Computed values

When kagome-staircase nickel orthovanadate is calculated with HSEsol, the modulus of elasticity in shear (isotropic) is 75.2 GPa, the effective isotropic Young modulus Y is 194 GPa, the polycrystalline Poisson's ratio ν is 0.288, the elastic modulus C$_{11}$ is 243 GPa, the elastic modulus C$_{12}$ is 103 GPa and the elastic modulus C$_{13}$ is 97.6 GPa.
Experimentally, Ba (Im-3m) has a shear modulus of 5 GPa, a Young's modulus of 12.8 GPa (bcc), a Poisson's ratio of 0.28 (A2, 298 K), a C11 of 12.6 GPa (single crystal) and a C12 of 8 GPa (single crystal). When body-centered cubic elemental barium is calculated with LAK, the modulus of elasticity in shear (isotropic) is 5.39 GPa, the effective isotropic Young modulus Y is 13.6 GPa, the polycrystalline Poisson's ratio ν is 0.258, the elastic modulus C$_{11}$ is 13.0 GPa, the elastic modulus C$_{12}$ is 7.6 GPa and the elastic modulus C$_{13}$ is 7.6 GPa.
Experimentally, Bi2S3 (Pnma) has a Young's modulus of 41.5 GPa. When bismuthinite (bismuth sulphide) is calculated with revTPSS, the modulus of elasticity in shear (isotropic) is 20.5 GPa, the effective isotropic Young modulus Y is 50.9 GPa, the polycrystalline Poisson's ratio ν is 0.241, the elastic modulus C$_{11}$ is 40.4 GPa, the elastic modulus C$_{12}$ is 20.9 GPa and the elastic modulus C$_{13}$ is 15.3 GPa.
We ran r²SCAN+D3 on Fe$_4$O$_5$ (space group Cmcm) and found that its modulus of elasticity in shear (isotropic) is 78.8 GPa, its effective isotropic Young modulus Y is 210 GPa, its polycrystalline Poisson's ratio ν is 0.332, its elastic modulus C$_{11}$ is 349 GPa, its elastic modulus C$_{12}$ is 153 GPa and its elastic modulus C$_{13}$ is 132 GPa.